Crystal & Symmetry & Case & experiment & Functional & V/N [Å3/atom] \\
\hline
AlYSi & I4$_1$md, No. 109 & - & AlYSi (Cmcm): volume = 19.57 Å³/atom (diffraction) & r2SCAN meta-GGA & 20.3 \\
ZrTi$_2$C$_3$ & Immm, No. 71 & - & - & r2SCAN meta-GGA & 11.2 \\
Ba2Zn2SiPb & P-6m2 & - & - & N12 & 29.0 \\
Na$_3$ClF$_2$ & P$\bar{3}$m1, No. 164 & - & - & PET-MAD-S 1.6 (machine-learned potential) & 15.1 \\
NbInO$_4$ & Cmcm, No. 63 & - & NbInO4 (P2/c): volume = 11.96 Å³/atom (diffraction) & DFT (PBEsol) & 14.8 \\
AlInSb$_2$ & R3m, No. 160 & -0.8% uniaxial strain along [11-20] & - & DFT (PBEsol) & 31.7 \\
Al$_4$Se$_4$BrClI$_2$ & P1, No. 1 & - & - & MACE-MPA-0+D3(BJ) (machine-learned potential) & 29.2 \\
Au$_2$Rb$_2$SeS & Amm2, No. 38 & - & - & r2SCANh+SOC & 31.6 \\